Calculations on orthorhombic ordered AlP0.8As0.2 (Imm2) (at 2 GPa) with r²SCAN yield an a-axis lattice constant of 3.870 angstrom, a b-axis length of 19.35 angstrom, a unit-cell parameter c of 5.470 angstrom, a ρ_calc of 2.706 g/cm³, an average nearest-neighbour interatomic distance of 2.360 angstrom and a distance from aluminum to the closest atom in its first coordination shell of 2.351 angstrom.
With HSE12, we obtain for orthorhombic Hf2N2Se (Immm) a theoretical smallest valence-to-conduction band gap at the same k-point of 3.235 eV.
With GGA-PBEsol, we obtain for rhombohedral cesium silver fluoride (CsAgF2) (R-3m) a ΔEf of -1.75 eV atom⁻¹.
With r²SCAN, we obtain for K3AgBr3I (Cm) a theoretical smallest valence-to-conduction band gap at the same k-point of 3.469 eV.
Calculations on CuAu-I-type PdMn (biaxial ε∥ = +0.5%, (001) plane) with GGA-PBEsol yield a V/N of 14.0 Å³/atom. As measured, unstrained PdMn (P4/mmm) has a volume of 14.84 Å³/atom (diffraction).
With r²SCAN, we obtain for tetragonal Cd4SSe2Te (P-4m2) (at 2 GPa) a frequency of the lowest Γ-point optical mode (negative values denote imaginary frequencies) of 27.76 cm⁻¹.
With PET-OMat-S (machine-learned potential), we obtain for orthorhombic La-Al compound La5Al (Cmmm) a ΔEf of -0.09 eV atom⁻¹.
Calculations on wurtzite BeSe (biaxial ε∥ = +1.5%, (11-20) plane) with r²SCAN yield a V/N of 17.7 Å³/atom.
Calculations on tetragonal ZrSr2O3F2 (P4/nmm) with r²SCAN yield a V/N of 15.6 Å³/atom.
Calculations on hexagonal Hf-Pt-Ga compound HfPt2Ga (P6_3/mmc) (biaxial ε∥ = +0.75%, (11-20) plane) with PET-OMAD-S (machine-learned potential) (remark: without LO-TO splitting) yield an ω_max(Γ) of 218 cm⁻¹.
With r²SCAN, we obtain for monoclinic Y6Ge3Se2S (C2/m) a V/N of 24.6 Å³/atom.
With rev-vdW-DF2, we obtain for rhombohedral Zn2Be3SeTe4 (R3m) ([11-20] axis strained uniaxially by -2.25%) a theoretical smallest valence-to-conduction band gap at the same k-point of 1.058 eV.
Calculations on hexagonal tantalum nickel silicide (TaNi6Si4) (P-6m2) with PET-OMat-S (machine-learned potential) yield a single-crystal elastic constant C44 of 97.51 GPa, a Poisson's ratio (Voigt–Reuss–Hill average) of 0.331, a polycrystalline P-wave velocity of 6.005 km s⁻¹, an isotropic aggregate VS of 3.021 km s⁻¹ and a Debye temperature derived from elastic moduli of 440.7 K.
With MS0, we obtain for MgPt3Ag2 (P-3m1) a theoretical energy gap of 0.00 eV.
With SevenNet-l3i5 (machine-learned potential), we obtain for tetragonal LiEuSF (P4/nmm) (remark: without LO-TO splitting) an ω_max(Γ) of 415 cm⁻¹.
With GGA-PBEsol, we obtain for zinc-blende BeS (F-43m) (-1% biaxial strain in the (110) plane) a V/N of 14.0 Å³/atom.
With HSE, we obtain for orthorhombic BeSiP2 (Pna2_1) a V/N of 16.6 Å³/atom.
With OFR2, we obtain for hexagonal titanium ruthenium molybdenum nitride (Ti2RuMoN4) (P-6m2) a DOS within ~0.2 eV of EF of 0.542 states/eV per atom.
With rVV10, we obtain for monoclinic In2Y2Se5S (Cm) a frequency of the lowest Γ-point optical mode (negative values denote imaginary frequencies) of 29.64 cm⁻¹.
With r²SCAN, we obtain for rhombohedral Ga2In3N4As (R3m) ([0001] axis strained uniaxially by +1.5%) a frequency of the lowest Γ-point optical mode (negative values denote imaginary frequencies) of 45.59 cm⁻¹.
Calculations on tetragonal lanthanum iridium arsenide (LaIrAs) (I4_1md) with GGA-PBEsol yield a DOS within ~0.2 eV of EF of 0.572 states/eV per atom.
Calculations on V5Al (Cmmm) (on the lattice of Nb5Al) with GGA-PBEsol (remark: without LO-TO splitting) yield an ω_max(Γ) of 274 cm⁻¹.
Calculations on NbNO (I41md) with r²SCAN yield a ΔEf of -1.90 eV atom⁻¹.
Calculations on GeBiTe3 (R-3) with r²SCAN+D3(BJ) yield a ΔEf of -0.19 eV atom⁻¹.